* manganese mononitride (MnN) in I4/mmm: DFT (PBEsol) electronic DOS in a window of about ±0.4 eV centered on the Fermi energy 0.543 states/eV per atom, max. atomic spin moment m<sub>s</sub> 2.909 Bohr magnetons, magneto-crystalline anisotropy energy per atom (positive values indicate an easy axis) 0.048 meV atom⁻¹, magnetocrystalline anisotropy energy density (positive for an easy axis) 0.910 MJ/m³, orbital part of the moment on the most strongly magnetic element -0.004 Bohr magnetons; vs expt.: MnN (theta-MnN, tetragonally distorted NaCl type, I4/mmm): ordered moment = 3.3 μB (for Mn, 300 K, neutron powder diffraction)
* MoWCoNi<sub>2</sub>Si<sub>4</sub> in C2, at a pressure of 8 GPa: r2SCAN+SOC electronic DOS in a window of about ±0.4 eV centered on the Fermi energy 0.439 states/eV per atom